DFT results

At the PBE0-1/3 level, an O dopant on a S site (site 2 of 6) in ScAs3S6 [P21/m] (1/24 substitution) shows a theoretical widest band gap in the vicinity of the Fermi level of 2.440 eV and a theoretical energy gap between occupied and unoccupied states of 2.440 eV.
According to r2SCANh, neutral antisite As on the S sublattice in LaAsS [Pnma] (48 atoms per supercell) (remark: doubtful) has a theoretical widest band gap in the vicinity of the Fermi level of 0.261 eV and a theoretical energy gap between occupied and unoccupied states of 0.261 eV.
According to r2SCAN+D3(BJ)-ATM, a N dopant on an O site (site 4 of 4) in Sc2TaNbO8 [C2] (1/32 substitution) (remark: doubtful) has a theoretical widest band gap in the vicinity of the Fermi level of 1.746 eV.
At the r2SCAN0 level, a P dopant on a Se site in chalcopyrite AgGaSe2 (1/16 substitution) (remark: doubtful) shows a theoretical widest band gap in the vicinity of the Fermi level of 1.542 eV. Measurements on undoped AgGaSe2 (I-42d) find a band gap of 1.83 eV.
According to HSE06, a neutral Se vacancy (5-fold site) in CaLa2Se4 [P2/m] (28 atoms per supercell) (remark: doubtful: the moment doesn't fit the electron count, so bands are partly filled on this k-mesh) has a theoretical widest band gap in the vicinity of the Fermi level of 0.898 eV, a theoretical energy gap between occupied and unoccupied states of 0.000 eV, a cell spin magnetic moment of 1 μB and a largest on-site spin moment of 0.094 μB.
According to HSE06, a Be dopant on a B site in InAl2BP4 [Amm2] (1/4 substitution) has a theoretical widest band gap in the vicinity of the Fermi level of 1.243 eV and a theoretical energy gap between occupied and unoccupied states of 0.000 eV.
At the r2SCAN level, a Ru dopant on a Fe site in LiNbFeSn [F-43m] (1/8 substitution) shows a theoretical widest band gap in the vicinity of the Fermi level of 0.735 eV and a theoretical energy gap between occupied and unoccupied states of 0.735 eV.
According to PBEsol+D3(BJ), Cu4As4ClF19 [P1] (remark: not the ground state) has a theoretical widest band gap in the vicinity of the Fermi level of 3.226 eV and a theoretical energy gap between occupied and unoccupied states of 0.000 eV.
At the rev-vdW-DF2 level, HfGeN2O [Cm] shows a theoretical widest band gap in the vicinity of the Fermi level of 2.126 eV and a theoretical energy gap between occupied and unoccupied states of 2.126 eV.
According to HSE12, a neutral Te vacancy (next to 3 Cd and 1 Hg) in Cd3Hg2Te5 [Cm] (30-atom cell) has a theoretical widest band gap in the vicinity of the Fermi level of 1.365 eV and a theoretical energy gap between occupied and unoccupied states of 1.365 eV.
At the PBEsol+D3(BJ) level, a Te dopant on a P site in RbZnP [P-6m2] (1/12 substitution) shows a theoretical widest band gap in the vicinity of the Fermi level of 0.719 eV and a theoretical energy gap between occupied and unoccupied states of 0.000 eV.
According to HSE06, a neutral Ga vacancy (site 1 of 2) in InGaN2 [Amm2] (32 atoms per supercell) has a theoretical widest band gap in the vicinity of the Fermi level of 0.880 eV, a theoretical energy gap between occupied and unoccupied states of 0.880 eV, a cell spin magnetic moment of 3 μB and a largest on-site spin moment of 0.711 μB. When In0.5Ga0.5N (alloy, wurtzite, P63mc) is measured, the band gap is 1.75 eV (film, 295 K, optical absorption).
At the DSH level, NaAgIn2Te4 [I-4] shows a theoretical widest band gap in the vicinity of the Fermi level of 1.821 eV and a theoretical energy gap between occupied and unoccupied states of 1.821 eV.
At the HSE06+D3(BJ) level, a S dopant on a Br site in Zr2BrCl5 [Amm2] (1/4 substitution) shows a theoretical widest band gap in the vicinity of the Fermi level of 1.014 eV.
According to PBEsol, neutral antisite In on the Nb sublattice in a sheet of InNbO3 (30 atoms per supercell) has a theoretical widest band gap in the vicinity of the Fermi level of 1.462 eV and a theoretical energy gap between occupied and unoccupied states of 0.000 eV.
According to HSE06, a neutral Te vacancy in CdHgTe2 [P3121] (36 atoms per supercell) has a theoretical widest band gap in the vicinity of the Fermi level of 1.449 eV and a theoretical energy gap between occupied and unoccupied states of 1.449 eV.
According to r2SCAN, Co substituting for Cu in Ag2CuVTe4 [P-42m] (1 in 4) has a theoretical widest band gap in the vicinity of the Fermi level of 0.395 eV and a theoretical energy gap between occupied and unoccupied states of 0.395 eV.
According to HSE06, RaHfO3 [Pm-3m] has a theoretical widest band gap in the vicinity of the Fermi level of 5.161 eV and a theoretical energy gap between occupied and unoccupied states of 5.161 eV.
At the HSE06 level, a Cl dopant on an O site in BaMnCO3F2 [P63/m] (1/18 substitution) shows a theoretical widest band gap in the vicinity of the Fermi level of 3.444 eV, a theoretical energy gap between occupied and unoccupied states of 3.444 eV, a cell spin magnetic moment of 29 μB and a largest on-site spin moment of 4.382 μB.
At the GW (G₀W₀@HSE06) level, Bi substituting for As in chalcopyrite ZnGeAs2 [I-42d] (1 in 16) shows a theoretical widest band gap in the vicinity of the Fermi level of 0.956 eV and a theoretical energy gap between occupied and unoccupied states of 0.956 eV. In the lab, undoped ZnGeAs2 (chalcopyrite, I-42d) shows a band gap of 1.15 eV (300 K).
According to MN12-SX, neutral antisite Ga on the Al sublattice in GaAlSeS [P-3m1] (32 atoms per supercell) has a theoretical widest band gap in the vicinity of the Fermi level of 2.051 eV and a theoretical energy gap between occupied and unoccupied states of 2.051 eV.
At the r2SCAN+D3(BJ)-ATM level, a Ge dopant on an O site (site 3 of 3) in SrTa4O11 [P6322] (1/22 substitution) shows a theoretical widest band gap in the vicinity of the Fermi level of 2.463 eV and a theoretical energy gap between occupied and unoccupied states of 0.842 eV.
According to r2SCAN, a Co dopant on a Sn site in LiNbO3-type ZnSnO3 [R3c] (1/8 substitution) has a theoretical widest band gap in the vicinity of the Fermi level of 1.281 eV and a theoretical energy gap between occupied and unoccupied states of 0.598 eV. As measured, undoped ZnSnO3 (R3c) has a band gap of 3.4 eV.
According to LDA, a Fe dopant on a Ge site in NaGaGeS4 [I-4] (1/4 substitution) has a theoretical widest band gap in the vicinity of the Fermi level of 0.576 eV and a theoretical energy gap between occupied and unoccupied states of 0.576 eV.
At the HSE06 level, GaSi3C3N [Pm] shows a theoretical widest band gap in the vicinity of the Fermi level of 3.616 eV and a theoretical energy gap between occupied and unoccupied states of 3.616 eV.
According to r2SCAN+rVV10, Ag3PSe4 [Pmn21] has a theoretical widest band gap in the vicinity of the Fermi level of 0.828 eV and a theoretical energy gap between occupied and unoccupied states of 0.828 eV.
At the HSEsol level, a neutral S vacancy (next to 2 Sn and 1 Ti) in TiSn3S8 [R-3m] (24 atoms per supercell) shows a theoretical widest band gap in the vicinity of the Fermi level of 0.611 eV and a theoretical energy gap between occupied and unoccupied states of 0.611 eV.
According to r2SCAN, a neutral Sc-on-In antisite in YSc3In2N6 [P2/m] (24-atom cell) has a theoretical widest band gap in the vicinity of the Fermi level of 1.169 eV and a theoretical energy gap between occupied and unoccupied states of 1.169 eV.
At the MS-PBEl level, an Au dopant on a B site in Mg3BN3 [P63/mmc] (1/6 substitution) shows a theoretical widest band gap in the vicinity of the Fermi level of 1.422 eV and a theoretical energy gap between occupied and unoccupied states of 0.313 eV.
At the r2SCAN0 level, rutile GeO2 [P42/mnm] shows a theoretical widest band gap in the vicinity of the Fermi level of 5.430 eV and a theoretical energy gap between occupied and unoccupied states of 5.430 eV. Measurements on it find a band gap of 4.68 eV (rutile, 10 K, optical absorption).
According to AM05, a Cd dopant on an In site in delafossite AgInO2 [R-3m] (1/7 substitution) (remark: doubtful: the moment doesn't fit the electron count, so bands are partly filled on this k-mesh) has a theoretical widest band gap in the vicinity of the Fermi level of 0.465 eV and a theoretical energy gap between occupied and unoccupied states of 0.000 eV. In the lab, undoped AgInO2 (3-layer polytype, R-3m) shows a band gap of 2.05 eV (powder, diffuse reflectance).
At the r2SCAN-L level, a Si dopant on an O site in alpha-BeO (1/24 substitution) shows a theoretical widest band gap in the vicinity of the Fermi level of 2.903 eV and a theoretical energy gap between occupied and unoccupied states of 1.236 eV. As measured, undoped BeO (P63mc) has a band gap of 10.59 eV (ground-state structure, not zinc-blende).